Calculated properties

PBE0-1/3 run on ordered AlP0.75Sb0.25 (P3m1) finished: calculated energy gap = 2.0 eV
LDA run on In4Al2NSb2As3 (Pm) (remark: doubtful: it includes the strain energy of another functional's geometry) finished: alloy formation enthalpy from the Pm parent compounds In4Al2NSb5 and In4Al2NAs5 = 16.89 meV per atom
PET-OMAD-S (machine-learned potential) run on IrCu5 (R32) finished: formation energy per atom = 0.1 eV/atom
r²SCAN run on SnO2 (P2_1) finished: calculated energy gap = 2.8 eV [experiment: SnO2 (P42/mnm): band gap = 3.6 eV (n-type)]
SCAN run on CaYNO (P4/mmm) finished: formation energy per atom = -2.6 eV/atom
rev-vdW-DF2 run on Pd2PtIn3 (P-3m1) finished: formation energy per atom = -0.4 eV/atom
Stillinger-Weber (force field) run on CdHgS2 (P-4m2) finished: atomic volume = 25 Å^3/atom
LDA run on Na2HOCl (P21/m) (remark: doubtful: it includes the strain energy of another functional's geometry) finished: formation energy per atom = -1.7 eV/atom
GGA-PBEsol run on GaP (P63/mmc), at 2 GPa finished: atomic volume = 16 Å^3/atom [experiment: GaP (F-43m) at ambient pressure: volume = 20.24 Å³/atom (diffraction)]
TPSSh run on Mg2ZnBN3 (P6_3/mmc) finished: calculated minimum vertical band gap = 1.620 eV
SevenNet-l3i5 (machine-learned potential) run on TlSbF4 (C2) (remark: doubtful: it relaxed to a cell whose proportions differ from the given one's by over 8%) finished: bulk modulus B = 5 GPa
LDA run on La2PtTe (R-3m) finished: atomic volume = 29 Å^3/atom
GGA-PBEsol run on Gd2MnFe2 (Immm) finished: atomic volume = 17 Å^3/atom
LDA+SOC run on ordered MgS0.25Te0.25Se0.5 (Amm2) finished: atomic volume = 26 Å^3/atom
OFR2 run on Cu2Al3 (P-3m1) finished: atomic volume = 14 Å^3/atom
LC-ωPBE run on Ra3Sr3Se2O4 (P-1), using the Ra3Sr3S2O4 cell parameters finished: calculated minimum vertical band gap = 7.871 eV
r²SCAN run on ceria (CeO2) (Fm-3m) finished: atomic volume = 13 Å^3/atom [experiment: volume = 13.19 Å³/atom (295 K, diffraction)]
TASK run on GaAl2NP2 (P3m1) finished: electron effective mass = 0.27 m_e
GGA-PBEsol run on Hf8CN (Fm-3m), on the lattice of Ti8CN finished: density of states within about 0.2 eV of the Fermi energy = 0.691 states/eV per atom
HSE run on PbCdSn2Se4 (C2/m), -1.5% isotropic strain within the (010) plane finished: length of lattice vector a = 13.74 Å, lattice parameter b = 4.298 Å, unit cell dimension c = 7.286 Å, crystal density = 6.847 g/cm³, mean NN distance = 2.849 Å, minimum first-shell distance around Pb = 3.018 Å
mBEEF run on VCo3Ga2 (Cmmm) finished: density of states within about 0.4 eV of the Fermi energy = 0.503 states/eV per atom, near-E_F spin polarization = 45.55 %, max. atomic spin moment m_s = 1.064 μB
optB86b-vdW run on CoGeSTe (Cm) finished: calculated energy gap = 0.0 eV
GGA-PBEsol run on Ti2Cu3 (C2/m) finished: bulk modulus B = 146 GPa
LDA run on C54 TiGe2, -2% isotropic strain within the (100) plane finished: atomic volume = 15 Å^3/atom [experiment: unstrained TiGe2 (Fddd): volume = 15.97 Å³/atom (diffraction)]
HSEsol run on InGa4AlSb6 (P3m1), -3% [11-20] uniaxial strain finished: calculated minimum vertical band gap = 0.265 eV
rev-vdW-DF2 run on Ga3NAs2 (P3m1), under biaxial strain of +2.4% in the (10-10) plane, other dimensions fixed finished: calculated energy gap = 0.0 eV
GGA-PBEsol run on SrTiIrIn (F-43m) finished: atomic volume = 19 Å^3/atom
r²SCAN run on Ti3Pd (Pm-3n) finished: length of lattice vector a = 5.046 Å, crystal density = 6.461 g/cm³, mean NN distance = 2.598 Å [experiment: a = 5.055 Å (A15)]
LDA run on Ti3Mo3IrAl (R3) finished: atomic volume = 15 Å^3/atom
MS-B86bl run on Zn2Ge (Fm-3m) finished: formation energy per atom = 0.1 eV/atom
r²SCAN+SOC run on InGaSbP (P4/nmm) (remark: doubtful) finished: density of states within about 0.2 eV of the Fermi energy = 0.336 states/eV per atom
rVV10 run on ordered Hf0.5Ti0.5SeTe (P3m1) finished: density of states within about 0.2 eV of the Fermi energy = 0.354 states/eV per atom